Computed values

geikielite (MgTiO3) [R-3] by PBEsol, at 300 K with vibrations, on the crystal relaxed again in that -> mean atomic volume 10 A^3/atom; vs expt.: volume = 10.25 Å³/atom (diffraction)